Simulation summary

- orthorhombic yttrium(III) selenide (space group #62), (001) biaxial strain, ε = +2%: HSE06@PBE calculated lowest direct band-gap energy E$_{dir}$ 1.222 eV
- In3Al2P5 (space group I-4m2), +2% biaxial strain in the (001) plane, other dimensions held: PBEsol calculated lowest direct band-gap energy E$_{dir}$ 1.087 eV [experiment: In3Al2P5 (alloy, P63mc): band gap 2.23 eV (nanostructure, 300 K, photoluminescence)]